Calculated properties

1. Ti2MoSe2Te4 (space group No. 156): r2SCAN+rVV10 theoretical density 6.086 g/cc, mean nearest-neighbor separation 2.701 Å, a 3.577 Å, lattice constant c 21.17 Å, average of the 6 shortest interatomic distances from the Ti site 2.752 Å
2. Fe2Pd3Ni3 (space group Pmmm), -2% biaxial strain in the (001) plane: DFT-PBEsol a 3.562 Å, lattice parameter b 3.633 Å, lattice constant c 7.514 Å, theoretical density 10.37 g/cc, mean nearest-neighbor separation 2.539 Å, shortest Fe–neighbor distance in the first coordination shell 2.531 Å
3. NiIrSn8 (space group C222): SevenNet-0 (machine-learned potential) (remark: without LO-TO splitting) top zone-centre optical mode 145 cm⁻¹
4. Au2In2Bi (space group P-3m1): rMS-RPBEl (remark: doubtful: the k-mesh, or the interpolation on it, may be too coarse) density of states N(E) averaged over approximately E_F ± 0.2 eV 0.400 states/eV per atom
5. PtCu3 (space group Pmm2), -3% uniaxial strain along [010], other dimensions held: DFT-r2SCAN power reflection coefficient at 589 nm 61.83 %, refractive index at 589 nm 2.523, absorption index k at 589 nm 3.746, refractive index at 193 nm 1.371, absorption index k at 193 nm 1.703
6. TiCuPt3Al (space group No. 38), same cell size and shape as TiCuAg3Al: DFT-r2SCAN density of states N(E) averaged over approximately E_F ± 0.2 eV 0.570 states/eV per atom
7. Ba2Pt3CuSn4 (space group No. 115), ε_[001] = +4.5%, uniaxial: HISS+SOC density of states N(E) averaged over approximately E_F ± 0.2 eV 0.413 states/eV per atom
8. Sb2SSe2 (space group No. 164): DFT (LDA) elastic constant C44 15.57 GPa, ν_VRH 0.305
9. ZrGaAl2 (space group No. 139): DFT-PBEsol mean atomic volume 17.2 Å³ per atom
10. Cd4MnS4Se (space group No. 82), alternating spin-up and spin-down (001) planes: N12 (remark: doubtful: it includes the strain energy of another functional's geometry) energy referenced to the solution from a ferromagnetic initial guess -8.99 meV per Mn atom
11. Cu3AgCd2Si2Te8 (space group No. 5): DFT-HSE06 calculated minimum direct energy gap 1.227 eV
12. ZrIrSi (space group No. 189): DFT-r2SCAN theoretical density 10.38 g/cc, mean nearest-neighbor separation 2.619 Å, a 6.860 Å, lattice constant c 3.668 Å, average of the 4 shortest interatomic distances from the Si site 2.567 Å
13. GaPbIO6 (space group No. 149): MACE-MPA-0 (machine-learned potential) softest optical mode frequency at q = 0 (negative if unstable) 75.83 cm⁻¹
14. Li2Al2SiS6 (space group Cc), on the lattice of Li2Ga2SiS6: DFT-HSE06 mean nearest-neighbor separation 2.238 Å, average of the 4 shortest interatomic distances from the Al site 2.284 Å
15. W3NbSe8 (space group No. 187): DFT (LDA) density of states N(E) averaged over approximately E_F ± 0.4 eV 0.230 states/eV per atom
16. Pd3Ni7 (space group C2/m): DFT-HSE06 calculated bandgap 0.00 eV
17. antifluorite Mg2Ge (space group No. 225): PBEsol+D3(BJ) 50th-percentile optical transition energy 2.841 eV
18. Co7Ge (space group No. 25): DFT-PBEsol mean atomic volume 10.7 Å³ per atom
19. Ti6MnCo (space group No. 139), P = 6 GPa: rMS-RPBEl density of states N(E) averaged over approximately E_F ± 0.2 eV 1.072 states/eV per atom
20. SnPbS2 (space group No. 47): DFT-PBEsol ΔH_f -0.50 eV/atom
21. LiBa4Ta3O12 (space group No. 229): DFT-PBEsol (remark: without LO-TO splitting) top zone-centre optical mode 813 cm⁻¹
22. SnF4 (space group C2/c): PBEsol+D3(BJ) calculated bandgap 2.68 eV
23. RbIn2TlSe4 (space group No. 187): PET-OMAD-S (machine-learned potential) ΔH_f -0.65 eV/atom
24. pyrochlore PbSnO3: rev-vdW-DF2 mean atomic volume 15.3 Å³ per atom [experiment: volume = 15.39 Å³/atom (diffraction)]
25. HgVC4N4S4 (space group No. 82): DFT-HSE06 magnetic moment per atom 0.07 μB per atom
26. InBr (space group No. 225): DFT-PBEsol mean atomic volume 34.2 Å³ per atom [experiment: InBr (Cmcm): volume = 32.67 Å³/atom (diffraction)]
27. TiNBr (space group R-3m), on the lattice of ZrNBr: r2SCAN+D3(BJ) mean nearest-neighbor separation 2.202 Å, average of the 4 shortest interatomic distances from the Ti site 2.074 Å
28. Sb2SeS2, sheet: LAK valence band maximum below the vacuum level 5.54 eV
29. SrRh6Sn3As (space group P-6m2): PET-OMAD-S (machine-learned potential) B_0 152 GPa
30. Lu2Si2Se7 (space group No. 12): mBJ calculated bandgap 1.13 eV
31. C5H11NO2 (space group No. 14), P = 2 GPa: r2SCAN+D3(BJ)-ATM calculated bandgap 6.35 eV
32. hcp Ru (space group No. 194), ε_[11-20] = -1.5%, uniaxial: OFR2 density of states N(E) averaged over approximately E_F ± 0.2 eV 0.801 states/eV per atom, average band velocity magnitude at E_F 6.555 10⁵ m/s, E(ε) − E(0) 5.554 meV/atom, σ (uniaxial, tension positive) -8.509 GPa